Simulation summary

[HSE06 hybrid DFT] LiZnIn3P4 (space group P-4m2): calculated band gap = 1.5 eV
[optB86b-vdW] PdCl2 (space group C2/m): volume = 23 Å³/atom; vs measured: PdCl2 (Pnnm): volume = 23.33 Å³/atom (diffraction)
[r²SCAN+rVV10] Ca2LaPTe2 (space group P-3m1): volume = 30 Å³/atom
[r2SCAN meta-GGA] MnNi6AlH (space group P4mm): energy of formation = -0.3 eV/atom